lithium metazirconate [Cmmm]
functional: r2SCAN
remark: doubtful: the cell isn't fully relaxed
volume: 11 Å3/atom

strontium vanadium oxide Sr3V2O6 [I4/mmm]
functional: r2SCAN
magnetic moment per atom: 0.3 μB/atom

Sn5GeSi3C [Cm], -4.5% biaxial strain in the (001) plane, other dimensions held
functional: r2SCAN
lowest zone-center optical phonon frequency (negative if imaginary): 45.17 cm⁻¹

gallium sesquisulfide [Imm2]
functional: B3PW91
calculated band gap: 2.9 eV
observed: Ga2S3 (monoclinic, Cc): band gap 3.05 eV (single crystal, 300 K, thermoreflectance)

scandium indium aluminum nitride ScInAl2N4 [P-4m2], at 5 GPa
functional: HSE06
calculated band gap: 3.2 eV

wurtzite beryllium selenide, +1.5% shear strain between [1-100] and [11-20]
functional: PBEsol+D3
calculated band gap: 4.0 eV
observed: unstrained BeSe (F-43m): band gap 4.0 eV

Be4Si3CN8 [C2], -2.4% uniaxial strain along [001]
functional: HSE06+BSE
n_BSE(589 nm): 2.175

yttrium aluminum indium oxide Y2AlInO6 [P21/c]
functional: r2SCAN0+SOC
calculated minimum direct energy gap: 7.088 eV

tantalum tungsten germanide TaWGe [P4/nmm]
functional: HSE06
formation energy per atom: -0.1 eV per atom

gallium aluminum phosphide Ga2AlP3 [C2221]
functional: MGGAC
calculated band gap: 2.3 eV

TiNb2Mn3 intermetallic [P4/mmm], -0.5% uniaxial strain along [100]
functional: AM05
mean density of states in a window of roughly ±0.2 eV centred on E_F: 0.700 states/eV per atom
spin polarization around the Fermi energy: -18.65 %
largest local spin magnetic moment μ_spin: 0.238 Bohr magnetons

In2AlBAs4 [Amm2], +1.5% biaxial strain in the (001) plane
functional: N12
lowest zone-center optical phonon frequency (negative if imaginary): 48.33 cm⁻¹

palladium ruthenium silicide PdRu7Si4 [I-42m]
functional: PET-OMat-S (machine-learned potential)
volume: 15 Å3/atom

indium aluminum antimonide InAl5Sb6 [P3m1]
functional: HSE06
calculated minimum direct energy gap: 1.196 eV

gold copper tin antimonide Au2Cu2SnSb [I4mm]
functional: r2SCAN
volume: 18 Å3/atom

ScZn2 [P-62m]
functional: HSE06
lowest zone-center optical phonon frequency (negative if imaginary): 111.6 cm⁻¹

Ta2Se [P4/nmm]
functional: r2SCAN-L
mean density of states in a window of roughly ±0.2 eV centred on E_F: 0.633 states/eV per atom

cesium potassium yttrium chloride Cs2KYCl6 [Fm-3m]
functional: RS-DDH
calculated minimum direct energy gap: 8.361 eV

LaHfIr2 [P4/mmm]
functional: PET-OMat-S (machine-learned potential)
remark: without LO-TO splitting
maximum zone-center phonon frequency (no LO-TO splitting): 177 cm⁻¹

In2AlPSb2 [Cm]
functional: LDA
shear modulus (VRH average): 29.16 GPa
VRH Young's modulus: 74.73 GPa
Poisson's ratio (Hill): 0.281
hardness (Vickers, empirical estimate): 4.403 GPa
longitudinal wave velocity of the polycrystalline aggregate: 4.321 km s⁻¹

cadmium zinc sulfide CdZn3S4 [P-4m2], on the lattice of CdZn3Se4
functional: B3LYP
calculated band gap: 2.5 eV
observed: Cd0.25Zn0.75S (alloy, P63mc): band gap 3.2 eV (film, optical absorption)

CaF2-type cobalt disilicide, +2% biaxial strain in the (001) plane, other dimensions held
functional: PBEsol
mean density of states in a window of roughly ±0.2 eV centred on E_F: 0.362 states/eV per atom
Fermi-surface average of v_F: 7.196 10⁵ m/s
orientationally averaged unscreened plasma frequency: 6.265 eV
Drude plasma frequency for light polarized in the basal plane: 6.316 eV
unscreened plasma frequency along c: 6.162 eV
direction-averaged ρλ: 9.432 10⁻¹⁶ Ω m²
observed: unstrained CoSi2 (Fm-3m): plasma energy 5.8 eV (optical)

Sc3O4Br [P4/mmm]
functional: r2SCAN
volume: 14 Å3/atom

wurtzite-derived Mg2PN3, -1% biaxial strain in the (100) plane
functional: r2SCAN
remark: without LO-TO splitting
maximum zone-center phonon frequency (no LO-TO splitting): 1012 cm⁻¹